First-principles data

cubic YbAs [Fm3̄m] | BLYP | E_form: -1.11 eV atom⁻¹; vs expt.: formation enthalpy -61.8 kcal/mol (NaCl structure)
triclinic KSbSe₂ [P1̄] | r2SCAN+D4 | E_form: -0.80 eV atom⁻¹
NaLuS2 [R-3m] | PBE | E_form: -1.83 eV atom⁻¹
fluorite-type PrH₂, geometry optimized with r2SCAN | RPA | E_form: -0.55 eV atom⁻¹; vs expt.: formation enthalpy -200 kJ/mol (single crystal, 298 K)
monoclinic Hg₃Tl₂S₄ [C2/c] | revTPSS | E_form: -0.21 eV atom⁻¹
L12 Al₃Sc [Pm3̄m] | SCAN | E_form: -0.47 eV atom⁻¹; vs expt.: formation enthalpy -174 kJ/mol (L12 ordered cubic, 300 K)
bismuthinite (Bi2S3) [Pnma] | HSE06, corrected for spin-orbit coupling | E_form: -0.23 eV atom⁻¹; vs expt.: formation enthalpy -143.1 kJ/mol (bismuthinite)
triclinic Pb₂V₂O₁₁Se₂ [P1̄] | PBE0 | E_form: -1.58 eV atom⁻¹